Crystal  Symmetry  Case  Theory  Remark  Result  observed
Ba2LaCu2TaO8  P4/mmm  -  DFT-r2SCAN  -  density of states N(E) averaged over approximately E_F ± 0.4 eV 0.133 states/eV per atom  -
MnCoPt3Ni3  P4mm, #99  -  DFT-PBEsol  -  lattice parameter a 3.728 angstrom; c 7.243 angstrom  -
NiFe  -  (110) film, about 9 Å thick ({100} on the underlying cubic axes), with Ru for the outermost Fe  DFT-PBEsol  doubtful  density of states N(E) averaged over approximately E_F ± 0.2 eV 1.269 states/eV per atom  -
ordered Si0.125Ge0.875  P-43m, #215  -  DFT-PBEsol  -  frequency of the highest optical mode at Γ in the computed cell 379.4 cm^-1; ΔE_mix vs. Fd-3m Ge and Fd-3m Si 8.157 meV/atom  -
ordered Hf0.75Zr0.25  Pmm2, #25  Hf_Zr⁰ center, 32-atom cell  DFT-PBEsol  -  average outward breathing displacement of the defect's nearest neighbours -0.009 angstrom; largest atomic shift in the host crystal 0.011 angstrom  -
In5P2AsSb2 (010)  Cm, #8  4.4 Å film  PET-OMat-S (machine-learned potential)  -  surface energy per unit area 0.3 J/m²  -
WMoS2Te2  P3m1, #156  Sc_W center, 1 in 4  PBE+D3(BJ)  -  substitution energy -1.0 eV  -
Ag2NiSn  -  (100)-oriented film, about 9 Å thick (on the ordered crystal's own axes), with Au for the outermost Ni  DFT-PBE  -  density of states N(E) averaged over approximately E_F ± 0.2 eV 0.431 states/eV per atom  -
ZnCd2F2Br4  I4/mmm, #139  -  PET-MAD-S 1.6 (machine-learned potential)  -  C44 3.32 GPa; frequency of the highest optical mode at Γ in the computed cell 507.0 cm^-1; Poisson's ratio (Hill) 0.362  -
FeMoAs2  Pmn2_1, #31  -  DFT-r2SCAN  -  net magnetic moment μ 0.6 μ_B/atom  -
GaAlO3  R3c  (11-20) surface, 9.8 Å film  RPBE  -  calculated band gap E_g 2.4 eV  GaAlO3 (alloy, R-3c): band gap = 6.45 eV (film, XPS energy-loss onset)
Hf2Zr3N5  C2/m  C substituting for N (site 1 of 3), 20% C  r2SCAN+rVV10  -  density of states N(E) averaged over approximately E_F ± 0.4 eV 0.266 states/eV per atom  -
TlBS3  P21/c  (010) surface, 17.6 Å film  PET-OMat-S (machine-learned potential)  -  surface energy per unit area 0.0 J/m²  -
CdZnC4N4S4  I-4, #82  V_N⁰ center, 28-atom cell, from the pure elements  DFT-PBEsol  -  formation energy 3.1 eV  -
TaVO5 (010)  P2_1/m, #11  7.5 Å film  DFT-PBE  -  surface energy per unit area 0.5 J/m²  -
niobium monophosphide (110)  I4_1md, #109  12.9 Å film  DFT-r2SCAN  doubtful: it includes the strain energy of another functional's geometry  surface energy per unit area 2.2 J/m²  -